Calculated properties

- BaCrF6 in R-3m, #166, ISPIN = 1: DFT-LDA computed band gap 0.00 eV
- NbMo2Se4Te2 in P-6m2, +1.6% uniaxial strain along [11-20]: rev-vdW-DF2 computed band gap 0.00 eV
- Sn5S2SeTe2 in R-3m, #166: optPBE-vdW computed band gap 0.00 eV
- AgGaSe2 in Cm, #8: HSE computed band gap 0.00 eV [experimental value: AgGaSe2 (I-42d): band gap = 1.83 eV (direct)]
- Sc6PtSe2 in P-62m, on the lattice of Sc6PtTe2: HISS+SOC computed band gap 0.00 eV
- Zn2HgSe2Te in Cm: CAM-B3LYP computed band gap 3.60 eV
- C7H6Cl4N2O2 in Cc, #9: DSH computed band gap 5.73 eV
- V10MnCuSi4 in I-42m, #121, under an applied pressure of 10 GPa: r²SCAN computed band gap 0.00 eV
- HfNbZr2Ti4As4 in Amm2, #38: optB88-vdW computed band gap 0.00 eV
- L12 PdCu3 in Pm-3m, #221, uniaxially strained by -3% along [111], zero transverse strain: HSE computed band gap 0.00 eV [experimental value: unstrained PdCu3 (Fm-3m): band gap = 0 eV (a metal, no gap)]
- Hf2ZrSiC4 in P3m1, P3m1 order with 40% unlike pairs: GW (G₀W₀@HSE06) computed band gap 1.77 eV
- As2S7 in P-1, #2: PBE0 computed band gap 2.71 eV
- CdHg2Zn2Se5 in R3m, #160, R3m atomic arrangement with 25% mixed pairs: GAM (remark: doubtful: the gap is so narrow that the bands may be crossed or inverted) computed band gap 0.13 eV
- YTiVIr2 in I-4m2, #119: HSE computed band gap 0.00 eV
- Li2EuGeS4 in I-42m, #121, (100) biaxial strain, ε = +0.75%: HSE computed band gap 1.68 eV [experimental value: unstrained Li2EuGeS4 (I-42m): band gap = 2.54 eV]
- orthorhombic antiperovskite Ca3SiO in Pnma, #62, (010) biaxial strain, ε = +1%: HSEsol computed band gap 0.54 eV [experimental value: unstrained Ca3SiO (Pnma): band gap = 0.87 eV (powder, diffuse reflectance)]
- PbSnSeTe in P2/m, #10: HSE computed band gap 0.00 eV
- C3H5ClN2O in P21/c, #14: PBE0 computed band gap 6.54 eV
- HfSn2PtS8 in P3m1, #156, (0001) in-plane biaxial strain of +3.6%, no out-of-plane cell relaxation: B1WC computed band gap 1.53 eV
- Hf2Zr2Se7Te in Cm, #8, under an applied pressure of 1.5 GPa: HSE06+D3(BJ) (remark: doubtful: the gap is so narrow that the bands may be crossed or inverted) computed band gap 0.06 eV
- In3PSb2 in Cm, on the lattice of In3AsSb2: HSE computed band gap 0.00 eV
- La6As2SbBi3 in C2/m, +2% biaxial strain in the (010) plane: GGA-PBEsol computed band gap 0.00 eV
- Ta2Ru4NiPt in P4/mmm, #123: HSE computed band gap 0.00 eV
- 2H-WTe2: MN12-SX computed band gap 1.29 eV [experimental value: WTe2 (Pmn21): band gap = 0.07 eV (nanostructure, 1 layer, micro-focus laser ARPES at 30-40 K)]
- AuAlO2 in I-42d, #122: GGA-PBEsol computed band gap 0.00 eV
- RbYIn2Br6 in R3, #146: HSE computed band gap 4.12 eV
- chalcopyrite CdSnAs2: TPSS computed band gap 0.00 eV [experimental value: band gap = 0.26 eV (chalcopyrite)]
- Li4AlGa3O8 in P1, #1: HSE computed band gap 5.48 eV
- Zn3N2 in P-3m1, #164: HSE (remark: doubtful) computed band gap 0.55 eV [experimental value: Zn3N2 (Ia-3): band gap = 0.99 eV (film, optical gaps extrapolated to remove the Moss-Burstein shift)]
- C2H2Cl4 in P21/c, #14, under an applied pressure of 1.5 GPa: r²SCAN+D3(BJ) computed band gap 5.31 eV
- Ni8B3C in P422, #89: HSE computed band gap 0.00 eV
- Rb3Nb2S11 in C2/c, #15: HSE computed band gap 2.38 eV